Computed values

DFT-r2SCAN predicts that the (100) surface of Nd2Be2GeO7 (P-421m) has an E_surf of 1.32 J m⁻². evGW0 from r²SCAN predicts that 1T-zirconium disulfide has an evGW0 direct band gap of 2.73 eV. Measurements on TlScS2 (P63/mmc) find a band gap of 1.51 eV (optical). DFT-HSE06 predicts that TlScS2 (R-3m, No. 166) has a calculated VBM–CBM gap of 1.31 eV. DFT-r2SCAN gives Cu3BS4 (I-42m, No. 121) a cell volume per atom of 15.7 A^3/atom. r²SCAN+rVV10 gives Sm2(CN2)3 (C2/m, No. 12) a minimum energy separation to the next conduction band for states near the CBM of 1.17 eV, an effective electron mass mn* in the direction of lowest mass of 0.31 m₀, an electron effective mass in the heaviest direction of 5.41 m₀, a splitting between the spin-up and spin-down conduction band minima of 0.00 eV, an interband spacing to the next-higher band at the electron band edge of 1.62 eV and a minimum VB1–VB2 splitting over states near the VBM of 0.40 eV. DFT-r2SCAN predicts that a (100) slab of Rh3SnB (Pm-3m, No. 221) has an E_surf of 1.53 J m⁻². DFT-r2SCAN gives CuMg2GaS4 (I-42m, No. 121) a rigidity modulus of 27 GPa and an E-modulus of 71 GPa. r²SCAN+rVV10 gives the (0001) surface of Ca2PI (R-3m) an E_surf of 0.47 J m⁻². DFT-r2SCAN gives NiAs-type CuSn (P63/mmc) a volumetric mass density of 8.14 g cm⁻³, a decomposition energy ΔEd (compound minus competing phases) of 11 meV atom⁻¹, an energy of cohesion of 3.57 eV per atom and a DOS at the Fermi level of 0.31 per eV per atom. DFT-r2SCAN predicts that ScNiGe (Pnma, No. 62) has a cell volume per atom of 15.4 A^3/atom. an estimate of Ce³⁺'s light (r²SCAN+U ΔSCF and a learned potential's force constants, scaled to measurement) predicts that tristrontium aluminate (Sr3Al2O6) (R-3, No. 148) has a predicted energy of the 5d–4f luminescence of Ce³⁺ of 2.72 eV. r²SCAN0 gives Ca24Mg7HgO32 (Fmmm) a calculated VBM–CBM gap of 5.21 eV. DFT-r2SCAN gives TaWB (Cm) a volumetric mass density of 16.15 g cm⁻³, a decomposition energy ΔEd (compound minus competing phases) of 137 meV atom⁻¹, an energy of cohesion of 7.84 eV per atom and a DOS at the Fermi level of 0.26 per eV per atom. DFT-PBEsol predicts that Ni5Si2 (Cccm) has a calculated VBM–CBM gap of 0.00 eV. Experimentally, IrS2 (Pnma) has a volume of 16.54 Å³/atom (diffraction). DFT-r2SCAN gives IrS2 (P-3m1) a cell volume per atom of 17.6 A^3/atom. DFT-r2SCAN gives TiGeSi (Cmcm) a rigidity modulus of 94 GPa and an E-modulus of 226 GPa.